Computed values

NbMoN₂ in P3m1 (at p = 4 GPa) was studied in PET-MAD-S 1.6 (machine-learned potential), where its volume equals 12 Å³/atom.
As measured, TiO2 (P42/mnm) has a volume of 10.39 Å³/atom (diffraction). Within PBEsol, fluorite TiO2 in Fm-3m is found to have a volume of 9 Å³/atom.
Within vdW-DF-cx, ZrPCl in P-4m2 (at p = 2 GPa) is found to have a volume of 21 Å³/atom.
ZnIn in Pm-3m was studied in r2SCAN, where its volume equals 21 Å³/atom.
ZnCdV₂O₇ in C2/m (C2 ordering, 67% unlike pairs) was studied in PBE, where its volume equals 14 Å³/atom.
Sc3InN4 in R-3m was studied in PBEsol, where its volume equals 12 Å³/atom.
When PtSi (Pnma) is measured, the volume is 14.79 Å³/atom (diffraction). platinum silicide in P2₁3 was studied in PBEsol, where its volume equals 15 Å³/atom.
Within PBEsol, GaAlAs₂ in P3m1 (P3m1 ordering, 50% unlike pairs) is found to have a volume of 23 Å³/atom.
SnS2 in Fd-3m was studied in r2SCAN, where its volume equals 24 Å³/atom.
Measurements on Ca3SiO (Pnma) find a volume of 20.98 Å³/atom (diffraction). Within PBEsol, Ca3SiO in Imma is found to have a volume of 20 Å³/atom.
Sr₂ZrRuO₆ in P4/mmm was studied in PBEsol, where its volume equals 13 Å³/atom.
In the lab, unstrained LaOF (P4/nmm) shows a volume of 16.32 Å³/atom (diffraction). Within revPBE, tetragonal lanthanum oxyfluoride in P4/nmm (uniaxially strained by -3.6% along [110]) is found to have a volume of 16 Å³/atom.
InGaAs₂ in P3m1 was studied in revPBE+D3(BJ), where its volume equals 25 Å³/atom.
Experimentally, Ge (Fd-3m) at ambient pressure has a volume of 22.63 Å³/atom (298 K, diffraction). germanium in Fm-3m (at p = 1.5 GPa) was studied in PET-MAD-S 1.6 (machine-learned potential), where its volume equals 19 Å³/atom.
Within r2SCAN, Cu₂V₃S₆Te in P-62m is found to have a volume of 17 Å³/atom.
Within PBE+D3(BJ), BeIBr in Ima2 is found to have a volume of 30 Å³/atom.
Within PBEsol, GeSi₃O₈ in Cmmm is found to have a volume of 8 Å³/atom.
Within MACE-MPA-0 (machine-learned potential), Y₂CO in R-3m is found to have a volume of 16 Å³/atom.
Within LDA, In2GaAlO6 in P-6m2 (at 4 GPa) is found to have a volume of 11 Å³/atom.
Within MACE-MPA-0+D3(BJ) (machine-learned potential), AlBN₂ in Pmm2 (remark: doubtful: it relaxed to a cell whose proportions differ from the given one's by over 8%) is found to have a volume of 12 Å³/atom.
TaMo₃C₄ in Pm-3m was studied in SevenNet-0 (machine-learned potential), where its volume equals 11 Å³/atom.
Within PBEsol, CsRbPb₂Sn₂O₇ in P3 (uniaxially strained by +3% along [1-100]) (remark: doubtful: the cells may differ in a second way, such as a distortion that only some of them made, so their differences needn't come from the stated change) is found to have a volume of 22 Å³/atom.
Within SevenNet-l3i5 (machine-learned potential), Hf2Ag in I4/mmm is found to have a volume of 21 Å³/atom.
RuMo₄ in I4/mmm (at p = 3 GPa) was studied in PBE, where its volume equals 15 Å³/atom.
As measured, unstrained CsGaS2 (C2/c) has a volume of 30.83 Å³/atom (diffraction). Within RPBE, CsGaS₂-mC16 (-1.2% isotropic strain within the (001) plane) is found to have a volume of 36 Å³/atom.
AlBP2 in R3m was studied in LDA, where its volume equals 15 Å³/atom.
MgCdZnO₃ in P1 (Cm ordering, 56% unlike pairs) was studied in PBEsol, where its volume equals 13 Å³/atom.
Experiment gives unstrained GaAs (F-43m) a volume of 22.59 Å³/atom (diffraction). wurtzite gallium arsenide (uniaxially strained by -1.6% along [1-100]) was studied in PBEsol, where its volume equals 23 Å³/atom.
Within PET-OMat-S (machine-learned potential), Hf2Ti3N5 in R-3m (+1.6% uniaxial strain along [0001]) is found to have a volume of 11 Å³/atom.
Within MACE-MPA-0 (machine-learned potential), Hf₃NbO₈ in I-42m (uniaxially strained by -1.5% along [001]) is found to have a volume of 11 Å³/atom.
ZrSi₃O₈ in P2/m was studied in PBEsol, where its volume equals 9 Å³/atom.
Within PBE, Ni₃Ga₂Sn₂ in Cm (uniaxially strained by -1% along [100]) is found to have a volume of 16 Å³/atom.